Simulation summary

When tetragonal FeTi2 in I4/mcm is calculated with PET-OMAD-S (machine-learned potential), the second-order elastic constant C44 is 19.02 GPa and the isotropic Poisson ratio (VRH) is 0.414. We ran PET-OMAD-S (machine-learned potential) on trigonal ordered In0.5Ga0.5As0.5P1.5 in P3m1 and found that its second-order elastic constant C44 is 29.39 GPa, its isotropic Poisson ratio (VRH) is 0.341, its longitudinal sound velocity vl (polycrystalline) is 4.585 km s⁻¹, its transverse elastic wave velocity in the polycrystal is 2.251 km s⁻¹ and its ΘD (elastic) is 266.8 K. When tetragonal ordered In0.75Al0.25P in P-4m2 is calculated with PET-OMAD-S (machine-learned potential), the second-order elastic constant C44 is 44.01 GPa, the isotropic Poisson ratio (VRH) is 0.296, the empirically predicted hardness HV is 4.983 GPa, the longitudinal sound velocity vl (polycrystalline) is 5.161 km s⁻¹, the transverse elastic wave velocity in the polycrystal is 2.778 km s⁻¹ and the ΘD (elastic) is 319.9 K. When tetragonal WGeSi in I4mm is calculated with PET-OMAD-S (machine-learned potential), the second-order elastic constant C44 is 151.7 GPa, the isotropic Poisson ratio (VRH) is 0.195, the longitudinal sound velocity vl (polycrystalline) is 6.020 km s⁻¹, the transverse elastic wave velocity in the polycrystal is 3.706 km s⁻¹ and the ΘD (elastic) is 503.4 K. We ran DFT (PBEsol) on cubic CuMo3 in Pm-3m and found that its second-order elastic constant C44 is 155.9 GPa and its isotropic Poisson ratio (VRH) is 0.350. We ran DFT (PBEsol) on HfPtSi in F-43m and found that its second-order elastic constant C44 is 85.66 GPa, its isotropic Poisson ratio (VRH) is 0.321, its longitudinal sound velocity vl (polycrystalline) is 4.710 km s⁻¹, its transverse elastic wave velocity in the polycrystal is 2.416 km s⁻¹ and its ΘD (elastic) is 305.4 K. When hexagonal SnPd2Au in P-6m2 is calculated with MACE-MPA-0 (machine-learned potential), the second-order elastic constant C44 is 49.35 GPa and the isotropic Poisson ratio (VRH) is 0.407. When rock-salt ScS in Fm-3m is calculated with DFT (PBEsol), the second-order elastic constant C44 is 35.81 GPa, the isotropic Poisson ratio (VRH) is 0.270, the longitudinal sound velocity vl (polycrystalline) is 7.135 km s⁻¹, the transverse elastic wave velocity in the polycrystal is 4.003 km s⁻¹ and the ΘD (elastic) is 515.6 K. When trigonal CdPb2S3 in P-3m1 is calculated with PET-OMAD-S (machine-learned potential), the second-order elastic constant C44 is 32.34 GPa, the isotropic Poisson ratio (VRH) is 0.334, the longitudinal sound velocity vl (polycrystalline) is 3.566 km s⁻¹, the transverse elastic wave velocity in the polycrystal is 1.782 km s⁻¹ and the ΘD (elastic) is 207.6 K. When hexagonal close-packed Lu is calculated with DFT (PBEsol), the second-order elastic constant C44 is 34.07 GPa, the isotropic Poisson ratio (VRH) is 0.217, the longitudinal sound velocity vl (polycrystalline) is 3.050 km s⁻¹, the transverse elastic wave velocity in the polycrystal is 1.833 km s⁻¹ and the ΘD (elastic) is 199.9 K. In experiments on it, the C44 is 26.8 GPa (single crystal), the Poisson's ratio is 0.261 (hcp, 300 K), the longitudinal speed of sound is 2.765 km/s (293 K), the transverse speed of sound is 1.574 km/s (293 K) and the Debye temperature is 185 K (from elastic constants, at 0 K). When cubic Li3Sb is calculated with DFT-LDA, the second-order elastic constant C44 is 53.35 GPa and the isotropic Poisson ratio (VRH) is 0.182. When cubic Rh3Nb in Pm-3m is calculated with DFT (PBE), the second-order elastic constant C44 is 181.5 GPa, the isotropic Poisson ratio (VRH) is 0.255, the longitudinal sound velocity vl (polycrystalline) is 6.319 km s⁻¹, the transverse elastic wave velocity in the polycrystal is 3.624 km s⁻¹ and the ΘD (elastic) is 488.8 K. When rhombohedral MoVTiC2 in R3m is calculated with PET-OMat-S (machine-learned potential), the second-order elastic constant C44 is 91.00 GPa, the isotropic Poisson ratio (VRH) is 0.278, the longitudinal sound velocity vl (polycrystalline) is 7.676 km s⁻¹, the transverse elastic wave velocity in the polycrystal is 4.254 km s⁻¹ and the ΘD (elastic) is 630.2 K. When trigonal TaSi2C3 in P3m1 is calculated with PET-OMat-S (machine-learned potential), the second-order elastic constant C44 is 73.07 GPa, the isotropic Poisson ratio (VRH) is 0.269, the longitudinal sound velocity vl (polycrystalline) is 7.277 km s⁻¹, the transverse elastic wave velocity in the polycrystal is 4.092 km s⁻¹ and the ΘD (elastic) is 596.3 K. We ran DFT (PBEsol) on BeTe in F-43m and found that its second-order elastic constant C44 is 51.63 GPa, its isotropic Poisson ratio (VRH) is 0.222, its longitudinal sound velocity vl (polycrystalline) is 4.749 km s⁻¹, its transverse elastic wave velocity in the polycrystal is 2.838 km s⁻¹ and its ΘD (elastic) is 333.7 K. We ran DFT (PBEsol) on Rh in Fm-3m and found that its second-order elastic constant C44 is 213.0 GPa, its isotropic Poisson ratio (VRH) is 0.254, its longitudinal sound velocity vl (polycrystalline) is 6.483 km s⁻¹, its transverse elastic wave velocity in the polycrystal is 3.724 km s⁻¹ and its ΘD (elastic) is 516.8 K. In experiments on Rh (Fm-3m), the C44 is 184 GPa (single crystal), the Poisson's ratio is 0.26 (fcc), the longitudinal speed of sound is 6190 m/s, the transverse speed of sound is 3465 m/s (polycrystal, 293 K) and the Debye temperature is 512 K (compiled low-temperature limit). When tetragonal Cu2CoMo in P4mm is calculated with MACE-MPA-0 (machine-learned potential), the second-order elastic constant C44 is 97.26 GPa, the isotropic Poisson ratio (VRH) is 0.352, the longitudinal sound velocity vl (polycrystalline) is 4.853 km s⁻¹, the transverse elastic wave velocity in the polycrystal is 2.321 km s⁻¹ and the ΘD (elastic) is 332.8 K. When rock-salt SnSb in Fm-3m is calculated with DFT (PBEsol), the second-order elastic constant C44 is 15.86 GPa, the isotropic Poisson ratio (VRH) is 0.293, the longitudinal sound velocity vl (polycrystalline) is 3.711 km s⁻¹, the transverse elastic wave velocity in the polycrystal is 2.007 km s⁻¹ and the ΘD (elastic) is 219.0 K. In the lab, SnSb (rhombohedral, incommensurately modulated superlattice, R-3m) shows a Debye temperature of 208 K (calorimetric, specific heat). We ran PET-OMAD-S (machine-learned potential) on ferroelectric NbLiO3 and found that its second-order elastic constant C44 is 60.85 GPa, its isotropic Poisson ratio (VRH) is 0.243, its longitudinal sound velocity vl (polycrystalline) is 6.566 km s⁻¹, its transverse elastic wave velocity in the polycrystal is 3.825 km s⁻¹ and its ΘD (elastic) is 576.6 K. Measurements on it find a C44 of 59.65 GPa (single crystal, 299 K), a Poisson's ratio of 0.261 (trigonal, single crystal, 298 K, Hill average of single-crystal constants, adiabatic, ultrasonic pulse), a longitudinal speed of sound of 7.43 km/s (single crystal, 290 K, at 500 MHz, pulse echo), a transverse speed of sound of 3.777 km/s (trigonal, single crystal, 293 K, Hill average of single-crystal constants, adiabatic, resonance) and a Debye temperature of 560 K (hexagonal, single crystal). When tetragonal Ag2NiRh in P4/mmm is calculated with MACE-MPA-0 (machine-learned potential), the second-order elastic constant C44 is 74.71 GPa, the isotropic Poisson ratio (VRH) is 0.329, the longitudinal sound velocity vl (polycrystalline) is 4.236 km s⁻¹, the transverse elastic wave velocity in the polycrystal is 2.138 km s⁻¹ and the ΘD (elastic) is 288.1 K. We ran PET-OMAD-S (machine-learned potential) on NbAs in I41md and found that its second-order elastic constant C44 is 76.71 GPa, its isotropic Poisson ratio (VRH) is 0.290, its longitudinal sound velocity vl (polycrystalline) is 5.618 km s⁻¹, its transverse elastic wave velocity in the polycrystal is 3.053 km s⁻¹ and its ΘD (elastic) is 392.8 K. In the lab, it shows a Debye temperature of 450 K (Weyl semimetal phase, single crystal, calorimetric, thermal relaxation calorimetry). When trigonal VNbSi in P3m1 is calculated with PET-OMAD-S (machine-learned potential), the second-order elastic constant C44 is 66.23 GPa, the isotropic Poisson ratio (VRH) is 0.399, the longitudinal sound velocity vl (polycrystalline) is 5.670 km s⁻¹, the transverse elastic wave velocity in the polycrystal is 2.323 km s⁻¹ and the ΘD (elastic) is 313.6 K. We ran DFT-LDA on rock-salt SrSe in Fm-3m and found that its second-order elastic constant C44 is 22.13 GPa, its isotropic Poisson ratio (VRH) is 0.240, its longitudinal sound velocity vl (polycrystalline) is 4.375 km s⁻¹, its transverse elastic wave velocity in the polycrystal is 2.558 km s⁻¹ and its ΘD (elastic) is 275.9 K. When TiSi2C3 in I-4m2 is calculated with PET-OMAD-S (machine-learned potential), the second-order elastic constant C44 is 54.37 GPa, the isotropic Poisson ratio (VRH) is 0.325, the longitudinal sound velocity vl (polycrystalline) is 9.231 km s⁻¹, the transverse elastic wave velocity in the polycrystal is 4.700 km s⁻¹ and the ΘD (elastic) is 700.5 K.